Simulation summary

CdCuGaS3 (Cc); r2SCAN+rVV10; volume: 20.4 Å³/atom
Ca4O11Ti4 (Pm); DFT (r2SCAN); volume: 11.8 Å³/atom
AlCuHg2Se4 (I-4); DFT (r2SCAN); volume: 25.2 Å³/atom
As2InK2Li (Cmce); r2SCAN+rVV10; volume: 26.4 Å³/atom; vs observed: volume 26.55 Å³/atom (diffraction)